{"formula": "SnH4", "sg": "C2/c", "case": "at p = 1 GPa", "xc": "HSE06+D3", "calculated lowest direct band-gap energy E_dir [eV]": 6.159}
{"formula": "PtF4", "sg": "Fdd2", "xc": "r2SCAN", "calculated lowest direct band-gap energy E_dir [eV]": 1.857}
{"formula": "AuAgSr2O4", "sg": "C2/m", "xc": "DD-RSH-CAM", "calculated lowest direct band-gap energy E_dir [eV]": 2.360}
{"formula": "SnIn2S", "sg": "I-42d", "case": "+0.75% (001) biaxial strain", "xc": "mBJ", "remark": "doubtful: the gap is so narrow that the bands may be crossed or inverted", "calculated lowest direct band-gap energy E_dir [eV]": 0.154}
{"formula": "MgCa3O4", "sg": "Cmmm", "xc": "HSE06", "calculated lowest direct band-gap energy E_dir [eV]": 5.622}
{"formula": "ordered Ge0.5Si0.5O2", "sg": "I4_1md", "case": "uniaxial strain ε = +2% along [110]", "xc": "HSE06", "calculated lowest direct band-gap energy E_dir [eV]": 5.239}
{"formula": "ordered Li2Te0.5Se0.5S2", "sg": "C2/m", "xc": "DD-RSH-CAM", "calculated lowest direct band-gap energy E_dir [eV]": 2.198}
{"formula": "AgLaOS", "sg": "Cmme", "xc": "PBEsol+U", "calculated lowest direct band-gap energy E_dir [eV]": 1.801}
{"formula": "CdNaP", "sg": "F-43m", "xc": "r2SCAN", "calculated lowest direct band-gap energy E_dir [eV]": 0.553}
{"formula": "tetragonal InAgS2", "case": "uniaxial ε_[100] = +2%, ε⊥ = 0", "xc": "HSE06", "calculated lowest direct band-gap energy E_dir [eV]": 1.500, "energy relative to the unstrained structure [meV per atom]": 2.108, "σ_uniaxial (tensile > 0) [GPa]": 1.344, "measured": "unstrained InAgS2 (tetragonal chalcopyrite, I-42d): band gap = 1.87 eV"}
{"formula": "Zn2Cd2CaTe5", "sg": "R3m", "xc": "RS-DDH", "calculated lowest direct band-gap energy E_dir [eV]": 1.615}
{"formula": "Ga5In3N8", "sg": "P3m1", "xc": "GW (G₀W₀@r2SCAN)", "calculated lowest direct band-gap energy E_dir [eV]": 1.292}
{"formula": "BeO", "sg": "F-43m", "case": "at 8 GPa", "xc": "B3PW91", "calculated lowest direct band-gap energy E_dir [eV]": 10.17, "measured": "BeO (wurtzite, P63mc) at ambient pressure: band gap = 10.5 eV (approximate value)"}
{"formula": "ordered PbGeSe0.5S0.5Te", "sg": "Pm", "xc": "r2SCAN", "remark": "doubtful: the cells may differ in a second way, such as a distortion that only some of them made, so their differences needn't come from the stated change", "calculated lowest direct band-gap energy E_dir [eV]": 1.309}
{"formula": "MgCu2Cl4", "sg": "P-42m", "xc": "HSE06", "calculated lowest direct band-gap energy E_dir [eV]": 3.444}
{"formula": "Cs2O", "sg": "Fm-3m", "xc": "HSE06", "calculated lowest direct band-gap energy E_dir [eV]": 2.919, "measured": "Cs2O (R-3m): smallest direct gap = 2.2 eV (powder, 4.2 K, optical absorption)"}
{"formula": "LuMgNO", "sg": "P4/mmm", "xc": "HSE06", "calculated lowest direct band-gap energy E_dir [eV]": 2.141}
{"formula": "Al2GaN3", "sg": "Immm", "case": "at p = 6 GPa", "xc": "r2SCAN", "calculated lowest direct band-gap energy E_dir [eV]": 3.781, "measured": "Al2GaN3 (alloy, P63mc): band gap = 4.87 eV (film, optical transmittance and reflectance)"}
{"formula": "Ga4BP5", "sg": "I-4m2", "xc": "PBEsol+D3(BJ)", "calculated lowest direct band-gap energy E_dir [eV]": 0.605}
{"formula": "GaCdCuS3", "sg": "Cm", "case": "-1.5% (001) biaxial strain", "xc": "PBE0", "calculated lowest direct band-gap energy E_dir [eV]": 2.147}
{"formula": "ordered In0.75Al0.25P0.5Sb0.5", "sg": "P3m1", "xc": "HISS", "calculated lowest direct band-gap energy E_dir [eV]": 0.462, "directional harmonic mean hole mass ⟨1/mh*⟩⁻¹ [m₀]": 0.171, "Hill shear modulus [GPa]": 31.92, "modulus of elasticity (Hill average) [GPa]": 81.71, "elastic stiffness coefficient c11 [GPa]": 104.9, "elastic stiffness coefficient c12 [GPa]": 40.20}
{"formula": "CuAgSr2S4", "sg": "C2/m", "xc": "r2SCAN0+SOC", "calculated lowest direct band-gap energy E_dir [eV]": 2.061}
{"formula": "Cd4Zn2SeTe5", "sg": "P3m1", "xc": "r2SCAN", "calculated lowest direct band-gap energy E_dir [eV]": 0.962}
{"formula": "AgCs5Cl4", "sg": "I4/mmm", "xc": "evGW0@r2SCAN", "calculated lowest direct band-gap energy E_dir [eV]": 3.617}